Computed values

[PET-OMAD-S (machine-learned potential)] Sn3STe2 (P-3m1), P-3m1 order with 17% unlike pairs: energy relative to the P-3m1 ordering with 33% unlike pairs = 0.846 meV atom⁻¹
[HSE06@PBE] SiGeN2O (P21): computed band gap E_g = 5.45 eV
[DFT-PBEsol] LiIn3O2 (R-3m): volume = 19.3 Å³ per atom
[vdW-DF] ordered Ga0.5Al0.5Sb (R3m) (remark: doubtful: the gap is so narrow that the bands may be crossed or inverted): computed E_g (direct) = 0.022 eV
[rev-vdW-DF2] Cu2AsCl (P4mm): a-axis lattice constant = 3.551 Å, c-axis lattice parameter = 5.970 Å, D_calc = 5.238 g/cc, average nearest-neighbor distance = 2.457 Å
[DFT-PBE] GaAs, freestanding sheet (remark: doubtful): DOS within ~0.2 eV of E_F = 0.097 states/eV per atom
[SevenNet-0 (machine-learned potential)] Sr2InNbO6 (Amm2): formation energy per atom = -2.53 eV per atom
[DFT (LDA)] Cd4Te3Se (P-43m) (remark: without LO-TO splitting): highest-frequency Γ mode without LO–TO splitting = 175 cm^-1
[r2SCAN+D3(BJ)] HgI (Fm-3m): D_calc = 8.198 g/cc, average nearest-neighbor distance = 3.213 Å, a-axis lattice constant = 6.426 Å, minimum nearest-neighbour distance for Hg = 3.213 Å [experiment: HgI (tetragonal, I4/mmm): density = 7.7 g/cm³]
[DFT-PBE] ZrTiO4 (P2/c), +2% biaxial strain in the (010) plane, other dimensions held: electron band mass = 0.79 m_e
[DFT-PBEsol] In2Al3NP4 (Cm): a-axis lattice constant = 12.90 Å, b-axis lattice constant = 3.788 Å, c-axis lattice parameter = 9.455 Å, D_calc = 3.755 g/cc, average nearest-neighbor distance = 2.261 Å, β (conventional cell) = 120.9 deg
[DFT-r2SCAN] SnGe2O6 (C2), +2.4% biaxial strain in the (001) plane, other dimensions held: computed band gap E_g = 3.26 eV
[DFT-PBEsol] ordered MnSe0.5Te0.5 (P-6m2), +2.4% biaxial strain in the (0001) plane: DOS within ~0.2 eV of E_F = 0.077 states/eV per atom, maximum site-projected spin moment = 4.020 μB
[DFT-r2SCAN] FeB-type ZrSi: volume = 17.7 Å³ per atom [experiment: volume = 17.41 Å³/atom (diffraction)]
[CHGNet 0.3.0 (machine-learned potential)] Ni3AgAl4 (Cmmm), +0.75% biaxial strain in the (001) plane: volume = 13.2 Å³ per atom
[DFT-PBE] CuPt-ordered In0.5Ga0.5Sb: a-axis lattice constant = 4.544 Å, c-axis lattice parameter = 22.32 Å, D_calc = 5.343 g/cc, average nearest-neighbor distance = 2.740 Å
[DFT (LDA)] Al2Co (P4/mmm): volume = 14.2 Å³ per atom
[PBE+U] Cr3FeO6 (Cmc21): volume = 10.3 Å³ per atom
[PBE+D3(BJ)] Sn3ReS6Se2 (P3m1): volume = 21.2 Å³ per atom
[WC] spinel Fe2TiO4 (Fd-3m) (remark: doubtful: it includes the strain energy of another functional's geometry): formation energy per atom = -2.01 eV per atom [experiment: formation enthalpy = -1497.5 kJ/mol, or -2.2172 eV/atom (ulvöspinel, 298 K)]
[DFT-r2SCAN] Co9S8 (Fm-3m), -2% biaxial strain in the (001) plane: DOS within ~0.4 eV of E_F = 0.397 states/eV per atom, E_strained − E_unstrained = 10.15 meV atom⁻¹, mean in-plane stress (negative in compression) = -6.076 GPa
[DFT-r2SCAN] Rb2AuCuO2 (C2/m) (remark: doubtful): hole effective mass (harmonic mean over directions) = 0.591 m_e
[PET-OMAD-S (machine-learned potential)] epsilon-TiH2 (I4/mmm), +0.8% biaxial strain in the (001) plane: volume = 7.0 Å³ per atom [experiment: unstrained TiH2 (I4/mmm): volume = 7.25 Å³/atom (diffraction)]
[DFT-PBEsol] RuCu2Al6 (I4/mmm), +1.5% biaxial strain in the (001) plane (remark: doubtful): E_strained − E_unstrained = 3.323 meV atom⁻¹